## HfFe$_{2}$BaO$_{6}$ [#146]
DFT-PBEsol results
maximum site-projected spin moment: 3.664 μB

## Hf$_{7}$CN$_{6}$ [#166], -1% biaxial strain in the (0001) plane
vdW-DF results
electronic density of states near the Fermi level (within about 0.4 eV): 0.277 states/eV per atom

## Ni$_{3}$GeSi$_{2}$ [#6], +1% uniaxial strain along [001]
DFT (r2SCAN) results
electronic density of states near the Fermi level (within about 0.4 eV): 0.292 states/eV per atom

## LiNa$_{2}$S$_{3}$ [#38], -1% biaxial strain in the (001) plane
DFT (r2SCAN) results
calculated smallest valence-to-conduction band gap at the same k-point: 1.972 eV

## ordered GaAs$_{0.5}$Sb$_{0.5}$ [#46]
DFT-PBE results
volume: 27 Å³/atom

## ZrCoAs [F-43m]
DFT (LDA) results
remark: doubtful
m$_{e}$*: 2.27 m0

## ordered Ge$_{0.75}$Si$_{0.25}$ [#156], -0.75% biaxial strain in the (0001) plane
Tersoff (force field) results
remark: without LO-TO splitting
ω$_{max}$(Γ): 435 cm⁻¹

## AlSb [I-4m2]
PBEsol+D3(BJ) results
volume: 22 Å³/atom
measured: AlSb (F-43m): volume = 28.86 Å³/atom (diffraction)